First-principles data

Au2GaBS4 (I-4, No. 82) / PBEsol / calculated smallest direct gap: 0.642 eV
ZrAuIn (F-43m, No. 216) / SCAN / calculated smallest direct gap: 0.982 eV
NaLi2AgI4 (I-42m), -3% uniaxial strain along [110] / r2SCAN / calculated smallest direct gap: 3.623 eV
KPN2 (Fd-3m), on the lattice of RbPN2 / PBEsol / calculated smallest direct gap: 2.259 eV
MgHgTe2 (R3m, No. 160) / HSE06 / calculated smallest direct gap: 0.995 eV
Au2ZnGeS4 (I-42m), on the lattice of Ag2ZnGeS4 / r²SCAN+D3(BJ)-ATM (remark: doubtful: the gap is so narrow that the bands may be crossed or inverted) / calculated smallest direct gap: 0.041 eV
Rb3BAs2 (C2/c, No. 15), [001]–[010] shear strain: +5.4% / PBEsol / calculated smallest direct gap: 1.726 eV
Mg2ZnP2 (P3m1), on the lattice of Mg2ZnAs2 / TASK / calculated smallest direct gap: 2.262 eV
C54 RuAl2 / r2SCAN / calculated smallest direct gap: 1.341 eV
Hg2Zn2Se3Te (Cm) / HSEsol / calculated smallest direct gap: 0.686 eV / hole mass (harmonic mean over directions): 0.141 m_e
SnSi3O8 (Cmmm, No. 65), same cell size and shape as GeSi3O8 / WC / calculated smallest direct gap: 4.435 eV
PbGe4SiN8 (R3m, No. 160) / r2SCAN / calculated smallest direct gap: 1.221 eV
In4P2AsSb (I-42m) / rMGGAC / calculated smallest direct gap: 1.152 eV
Pb4SnSSe4 (R3m, No. 160) / revPBE0 / calculated smallest direct gap: 1.231 eV
molybdic oxide-II, uniaxial strain ∥ [001]: -0.75% / MS-B86bl / calculated smallest direct gap: 3.087 eV [experimental value: MoO3 (orthorhombic alpha-MoO3, Pnma): smallest direct gap 3.2 eV (nanostructure, diffuse reflectance spectroscopy)]
InAl2P2As (I-4m2, No. 119), uniaxial strain ∥ [110]: -1.2% / HSEsol / calculated smallest direct gap: 2.392 eV